We ran GW (G₀W₀@PBE) on InGaAl2O6 (R3) and found that its computed band gap is 4.8 eV.

When ZrPdS₄ (P2/m) is calculated with HSEsol, the computed band gap is 0.5 eV.

When SrAl2B2O7 (R32) is calculated with PBE+D3(BJ), the computed band gap is 4.8 eV.

We ran HSE06@PBE on AlTaO4 (I41md) and found that its computed band gap is 4.6 eV.

We ran GGA-PBEsol on Ba₂ZrSnO₆ (P4/mmm) and found that its density is 6.682 g/cm³, its ⟨d_NN⟩ is 2.244 Å, its lattice parameter a is 4.175 Å, its unit cell dimension c is 8.279 Å and its mean bond length between the Zr site and its 6 nearest neighbours is 2.087 Å.

We ran PET-OMat-S+D3(BJ) (machine-learned potential) on ordered Sc₀.₇₅In₀.₂₅N (P2/m) and found that its formation energy from the elements is -1.5 eV per atom.

When distorted inverse spinel lithium copper vanadate (-1.5% equibiaxial strain in (010)) is calculated with GGA-PBEsol, the volume is 10 Å³/atom. Experiment gives unstrained LiCuVO4 (Imma) a volume of 10.29 Å³/atom (diffraction).

We ran PET-OMat-S (machine-learned potential) on Si2CGe (P3m1) (+1.6% biaxial strain in the (11-20) plane) and found that its strain energy E_s is 5.406 meV atom⁻¹ and its mean in-plane normal stress in the tension-positive convention is 3.237 GPa.